Simulation summary

When NiIrCu₆ (P4/mmm, No. 123) (biaxial ε∥ = +1%, (001) plane) is calculated with SOGGA, the density of states within about 0.2 eV of the Fermi level is 0.710 states/eV per atom, the energy relative to the unstrained cell is 0.320 meV/atom and the mean in-plane stress, positive in tension is 0.635 GPa.

We ran DFT-PBEsol on CH₃SnNO (Pnma, No. 62) and found that its hole mass (harmonic mean over directions) is 3.869 m_e.

We ran DFT-HSE06 on Ti3VAl2N2 (P-6m2) and found that its density of states within about 0.4 eV of the Fermi level is 0.367 states/eV per atom.

When C₇H₇Cl₂CuN₇ (P-1, No. 2) (3 GPa) is calculated with r²SCAN+D3(BJ) (remark: without LO-TO splitting), the highest zone-center phonon is 3220 cm⁻¹.

We ran DFT-r2SCAN on Ir3CuAl6 (P3m1) (-2% biaxial strain in the (0001) plane) (remark: doubtful) and found that its energy relative to the unstrained cell is 12.05 meV/atom.

We ran DFT-HSE06 on CuSO₄ (I-4, No. 82) (remark: doubtful: the cells may be in different spin or electronic states, so their differences needn't come from the stated change) and found that its calculated band gap is 3.71 eV.

We ran PET-OMat-S (machine-learned potential) on Cr3Si-type V₃Pt (biaxial ε∥ = -2%, (001) plane) and found that its volume is 13.5 Å³ per atom. In the lab, unstrained V3Pt (Pm-3n) shows a volume of 13.89 Å³/atom (diffraction).

When C₄H₈N₁₀O₈ (P-1, No. 2) (biaxial ε∥ = -3%, (001) plane) is calculated with rVV10, the volume is 9.5 Å³ per atom. As measured, unstrained C4H8N10O8 (P-1) has a volume of 9.79 Å³/atom (296 K, diffraction).